- (11-20) wurtzite GaP surface, film 7.7 angstroms in thickness: DFT (PBEsol) calculated VBM–CBM gap 1.7 eV; vs experiment: GaP (wurtzite, P63mc): band gap = 2.13 eV (nanostructure, 4 K)
- Ag1 Au3 Cd4 Sb4 (P-43m, cubic): PET-OMAD-S (machine-learned potential) bulk modulus B 76 GPa